DFT results

In the lab, bulk SiO2 (P42/mnm) shows an optical gap of 8.75 eV (single crystal, 290 K, optical absorption threshold). When a (100)-oriented α-cristobalite SiO2 surface (7.6 Å slab) is calculated with HSE06@PBE, the calculated minimum direct energy gap is 7.504 eV.
When the (110) facet of sinoite (Si2N2O) (18.8 Å slab) is calculated with PBEsol, the electron affinity χ is 2.98 eV.
When BaFe2PAs [I4mm] is calculated with PET-OMat-S (machine-learned potential), the elastic stiffness constant C44 is 39.83 GPa, the Poisson's ratio (Hill) is 0.264, the longitudinal wave speed cL in a polycrystal is 4.741 km s⁻¹, the speed of sound (shear waves, polycrystal) is 2.683 km s⁻¹ and the θD^el is 331.9 K.
When SrPbNb2O6 [P4/mmm] is calculated with RPBE, the density of states within about 0.4 eV of the Fermi energy is 0.321 states/eV per atom.
When a sheet of BiSb3S2Te4 is calculated with PBEsol, the ionization energy is 5.06 eV.
When In substituting for Sn in a sheet of SnO (12.5% In) is calculated with PBEsol, the workfunction is 4.76 eV.
When ordered Cd0.5Zn0.5Te [Cm] is calculated with Stillinger-Weber (force field), the G_VRH is 20.22 GPa, the isotropic Young's modulus in the Voigt–Reuss–Hill (VRH) scheme is 53.17 GPa, the Poisson's ratio (Hill) is 0.315, the longitudinal wave speed cL in a polycrystal is 3.594 km s⁻¹, the speed of sound (shear waves, polycrystal) is 1.869 km s⁻¹ and the θD^el is 198.1 K.
We ran revTPSS on N substituting for O (next to 1 Hf and 1 Sn) in HfSnO4 [Pmma] (12.5% N) and found that its net spin magnetisation per cell is 1 μB and its maximum local spin moment is 0.570 μB.
When a nanosheet of HfSe2 (with +1% equibiaxial strain applied in the sheet plane) is calculated with HSE06, the calculated max. energy gap near EF is 1.308 eV and the calculated electronic gap between occupied and empty levels is 1.308 eV.
When TlGaTe2 [I4/mcm] is calculated with PET-OMat-S (machine-learned potential), the G_VRH is 10.93 GPa, the isotropic Young's modulus in the Voigt–Reuss–Hill (VRH) scheme is 27.65 GPa, the elastic stiffness constant C11 is 29.81 GPa, the elastic stiffness constant C12 is 13.18 GPa, the elastic stiffness constant C13 is 10.37 GPa and the elastic stiffness constant C33 is 52.90 GPa.
We ran PBE on MgCdZnO3 [P3m1] and found that its bulk elastic modulus is 108 GPa.
When a (10-10)-oriented wurtzite AlP surface (16.7 Å slab) is calculated with PBE, the electron affinity χ is 3.89 eV.